Comparing methods with experiment: volume

### PON9 (P21/c)
| source | value | notes |
|---|---|---|
| r²SCAN+rVV10 | 13.53 Å³/atom | calculated |
| HSE06+D3 | 14.29 Å³/atom | calculated |
| measured | 14.06 Å³/atom | 140 K, diffraction |

### Ru2FeSn (Fm-3m)
| source | value | notes |
|---|---|---|
| AM05 | 14.42 Å³/atom | calculated |
| r²SCAN+rVV10 | 14.64 Å³/atom | calculated |
| DFT (PBE) | 15.09 Å³/atom | calculated |
| DFT (LDA) | 14.1 Å³/atom | calculated |
| DFT (PBEsol) | 14.53 Å³/atom | calculated |
| measured | 14.91 Å³/atom | diffraction |

### C2H6MnO6 (P21/c)
| source | value | notes |
|---|---|---|
| r²SCAN+U+rVV10 | 9.7 Å³/atom | calculated |
| measured | 10.10 Å³/atom | diffraction |

### KSi2BO6 (P212121)
| source | value | notes |
|---|---|---|
| PET-OMAD-S+D3(BJ) (machine-learned potential) | 11.94 Å³/atom | calculated |
| DFT (r2SCAN) | 12.24 Å³/atom | calculated |
| PET-OMat-S+D3(BJ) (machine-learned potential) | 12.34 Å³/atom | calculated |
| r²SCAN+D3(BJ)-ATM | 12.09 Å³/atom | calculated |
| DFT (PBEsol) | 12.29 Å³/atom | calculated |
| measured | 12.23 Å³/atom | diffraction |

### ZrZn22 (Fd-3m)
| source | value | notes |
|---|---|---|
| DFT (r2SCAN) | 14.65 Å³/atom | calculated |
| measured | 15.24 Å³/atom | diffraction |

### CuC10N3H9Cl2 (C2)
| source | value | notes |
|---|---|---|
| r²SCAN+rVV10 | 10.69 Å³/atom | calculated |
| measured | 11.39 Å³/atom | 293 K, diffraction |

### ZnV2O4 (Fd-3m)
| source | value | notes |
|---|---|---|
| DFT (PBE) | 10.65 Å³/atom | calculated |
| DFT (r2SCAN) | 10.42 Å³/atom | calculated |
| measured | 10.62 Å³/atom | diffraction |

### SrTeO3 (C2/c)
| source | value | notes |
|---|---|---|
| r²SCANh | 18.86 Å³/atom | calculated |
| measured | 18.33 Å³/atom | diffraction |

### CsLuNb6Cl18 (P-31c)
| source | value | notes |
|---|---|---|
| DFT (r2SCAN) | 24.95 Å³/atom | calculated |
| measured | 24.14 Å³/atom | diffraction |

### LiUO2(BO3) (P21/c)
| source | value | notes |
|---|---|---|
| DFT (r2SCAN) | 12.63 Å³/atom | calculated |
| r²SCAN+rVV10 | 12.41 Å³/atom | calculated |
| measured | 12.58 Å³/atom | diffraction |

### AgTe3 (R3m)
| source | value | notes |
|---|---|---|
| PET-MAD-S 1.6 (machine-learned potential) | 28.28 Å³/atom | calculated |
| DFT (PBEsol) | 26.79 Å³/atom | calculated |
| AM05 | 27.48 Å³/atom | calculated |
| measured | 28.44 Å³/atom | diffraction |

### C18H10F2N2O4 (P21/c)
| source | value | notes |
|---|---|---|
| rVV10 | 9.73 Å³/atom | calculated |
| SCAN+rVV10 | 9.175 Å³/atom | calculated |
| r²SCAN+D3(BJ) | 9.588 Å³/atom | calculated |
| r²SCAN+rVV10 | 9.63 Å³/atom | calculated |
| measured | 10.41 Å³/atom | 293 K, diffraction |